Li2BaMnV2O8 (P-3): calculated and measured properties

### Lattice constant c
| source | value | notes |
|---|---|---|
| experiment | 7.303 Å | 293 K, diffraction |
| HSE06 | 7.297 Å | calculated |
| r²SCAN | 7.236 Å | calculated |

### Volume
| source | value | notes |
|---|---|---|
| experiment | 12.64 Å³/atom | 293 K, diffraction |
| r2SCAN+U | 12.47 Å³/atom | calculated |

### Lattice constant a
| source | value | notes |
|---|---|---|
| experiment | 5.289 Å | 293 K, diffraction |
| HSE06 | 5.265 Å | calculated |
| r²SCAN | 5.254 Å | calculated |